First-principles data

compound; symmetry; system; method; V/N [Å3/atom]; experiment
rock-salt SmO; -; -; SevenNet-l3i5 (machine-learned potential); 15.3; volume 15.52 Å³/atom (diffraction)
TaSi3Ge4; #215; -; GFN1-xTB (tight binding); 22.9; -
Ta5NbC6; Pmmm; +1.5% biaxial strain in the (001) plane; GGA-PBE; 11.5; -
PtAuIn4; R-3m; +0.75% biaxial strain in the (0001) plane; GGA-PBEsol; 22.5; -
beta1-trinickel silicide; -; under biaxial strain of +2.4% in the (111) plane; GFN1-xTB (tight binding); 12.9; -
cubic perovskite strontium zirconium trioxide; -; -; GGA-PBE; 14.5; SrZrO3 (Pnma): volume 13.79 Å³/atom (diffraction)
K2ClBr; #123; -; GGA-PBE; 30.6; -
K2TlIn; #216; -; GGA-PBE; 34.5; -